{"compound": "tetragonal TaP", "space_group": "I41md", "method": "DFT-LDA", "cell volume per atom [Å³ per atom]": 15.2}
{"compound": "half-Heusler MgNiBi", "space_group": "F-43m", "method": "DFT-LDA", "density of electronic states g(E) within roughly 0.2 eV on either side of the Fermi level [states/eV per atom]": 0.487, "avg. Fermi velocity v_F [10⁵ m/s]": 6.543}
{"compound": "trigonal ZrSiC2", "space_group": "P3m1", "method": "PET-OMat-S+D3(BJ) (machine-learned potential)", "heat of formation [eV atom⁻¹]": -0.08}
{"compound": "monoclinic TiMoSe2Te2", "space_group": "Pm", "system": "1 GPa", "method": "PBE+D3(BJ)", "longest Te bond length in the first coordination shell [Å]": 2.768, "(V − V_0)/V_0 [%]": -2.190}
{"compound": "tetragonal TlNaNiF4", "space_group": "I4mm", "method": "GGA-PBEsol", "maximum local spin moment [Bohr magnetons]": 1.696}
{"compound": "trigonal PbCdSe2", "space_group": "P3m1", "system": "2 GPa", "method": "GGA-PBE", "m_e* [m0]": 0.35}
{"compound": "rhombohedral ordered Hg0.5Zn0.5S0.5Se0.5", "space_group": "R3m", "method": "PET-OMAD-S (machine-learned potential)", "elastic stiffness constant C44 [GPa]": 19.35, "Poisson's ratio ν_H in the Hill approximation": 0.342, "longitudinal wave velocity of the polycrystalline aggregate [km/s]": 3.611, "isotropic aggregate V_S [km/s]": 1.770, "θ_D from the mean sound velocity [K]": 206.1}
{"compound": "trigonal BaZn2CTe", "space_group": "P3m1", "method": "PET-MAD-S 1.6 (machine-learned potential)", "remark": "without LO-TO splitting", "ω_max(Γ) [cm⁻¹]": 546}
{"compound": "tetragonal SrAl2HfO6", "space_group": "P4/mmm", "method": "r²SCAN+rVV10", "cell volume per atom [Å³ per atom]": 9.9}
{"compound": "monoclinic Fe3Se4", "space_group": "C2/m", "system": "+1.6% (010) biaxial strain", "method": "GGA-PBEsol", "cell volume per atom [Å³ per atom]": 15.7, "observed": "unstrained Fe3Se4 (C2/m): volume = 17.70 Å³/atom (diffraction)"}
{"compound": "tetragonal TaGe2", "space_group": "I4/mmm", "method": "r²SCAN", "a [Å]": 3.379, "c [Å]": 8.457, "crystal density [g cm⁻³]": 11.22, "mean NN distance [Å]": 2.763, "min. NN distance for Ta [Å]": 2.763, "observed": "TaGe2 (CrSi2 type, P6222): density = 11.392 g/cm³ (X-ray density)"}
{"compound": "tetragonal Rb2PbCdCl6", "space_group": "P4/mmm", "method": "GGA-PBEsol", "m_h* (harmonic average over directions) [m0]": 0.233}
{"compound": "tetragonal PdAu3", "space_group": "I4/mmm", "system": "-0.75% strain applied along the [001] axis", "method": "r²SCAN", "density of electronic states g(E) within roughly 0.2 eV on either side of the Fermi level [states/eV per atom]": 0.295, "avg. Fermi velocity v_F [10⁵ m/s]": 9.852, "strain-induced change in total energy [meV per atom]": 0.078, "σ_uniaxial (tensile > 0) [GPa]": -0.257}
{"compound": "PtWSe4", "space_group": "P2/m", "method": "rev-vdW-DF2", "heat of formation [eV atom⁻¹]": -0.20}
{"compound": "monoclinic ordered WS0.25Se1.75", "space_group": "Cm", "system": "+3% strain applied along the [100] axis", "method": "PBE+D3(BJ)", "longest Se bond length in the first coordination shell [Å]": 2.548, "average strain perpendicular to the loading direction [%]": -0.240}
{"compound": "tetragonal PbGeSi14", "space_group": "P-42m", "method": "GFN1-xTB (tight binding)", "remark": "without LO-TO splitting", "ω_max(Γ) [cm⁻¹]": 441}
{"compound": "monoclinic Al2RuFeO6", "space_group": "C2/m", "method": "r²SCAN", "heat of formation [eV atom⁻¹]": -1.27}
{"compound": "Ni3CdGe4Se8", "space_group": "Pm", "method": "GGA-PBEsol", "calculated band gap E_g [eV]": 0.00}
{"compound": "tetragonal LuCu4Al8", "space_group": "I4/mmm", "method": "rev-vdW-DF2", "cell volume per atom [Å³ per atom]": 15.2}
{"compound": "MgZn3Se4", "space_group": "Pm-3m", "method": "DFT-LDA", "calculated band gap E_g [eV]": 0.00}
{"compound": "trigonal La3Cr5PbO14", "space_group": "P321", "method": "PBE+U", "maximum local spin moment [Bohr magnetons]": 2.920}
{"compound": "SnPtS2Se2", "system": "freestanding sheet, in-plane ε_xx = ε_yy = -1.2%", "method": "GGA-PBE", "remark": "doubtful", "ionization energy [eV]": 5.83}
{"compound": "NbTeSe", "system": "freestanding sheet", "method": "GGA-PBE", "density of electronic states g(E) within roughly 0.2 eV on either side of the Fermi level [states/eV per atom]": 0.676}
{"compound": "PbSnPSb", "space_group": "R3m", "method": "revPBE+D3(BJ)", "remark": "without LO-TO splitting", "ω_max(Γ) [cm⁻¹]": 356}
{"compound": "orthorhombic ordered Na0.5K0.5HS", "space_group": "Pccm", "method": "PET-OMat-S (machine-learned potential)", "remark": "doubtful: it relaxed to a cell whose proportions differ from the given one's by over 8%", "heat of formation [eV atom⁻¹]": -0.74}
{"compound": "TaTi3Si4", "space_group": "Pmmm", "method": "LAK", "remark": "doubtful: it includes the strain energy of another functional's geometry", "heat of formation [eV atom⁻¹]": -0.36}
{"compound": "Ga3AlO6", "space_group": "Cm", "system": "-1.5% uniaxial strain along [001]", "method": "CHGNet 0.3.0 (machine-learned potential)", "cell volume per atom [Å³ per atom]": 10.6}
{"compound": "zinc blende Si0.5Ge0.5", "method": "HSEsol", "calculated direct band gap [eV]": 2.095}
{"compound": "hexagonal ZrMoN2", "space_group": "P-6m2", "method": "GGA-PBE", "density of electronic states g(E) within roughly 0.2 eV on either side of the Fermi level [states/eV per atom]": 0.254}
{"compound": "AgInAsCl", "space_group": "I212121", "method": "SevenNet-0+D3(BJ) (machine-learned potential)", "remark": "doubtful: it relaxed to a cell whose proportions differ from the given one's by over 8%", "heat of formation [eV atom⁻¹]": -0.26}
{"compound": "ordered TiCl1.5Br1.5", "system": "freestanding sheet, in-plane ε_xx = ε_yy = +1%", "method": "GGA-PBEsol", "mean NN distance [Å]": 2.438, "geometric thickness (center to center of the outermost atoms) [Å]": 3.039, "distance from titanium to the closest atom in its first coordination shell [Å]": 2.367, "longest Ti bond length in the first coordination shell [Å]": 2.587}
{"compound": "tetragonal Ba2CeMoS6", "space_group": "P4/mmm", "method": "GGA-PBEsol", "magnetic moment per atom [μB per atom]": 0.14}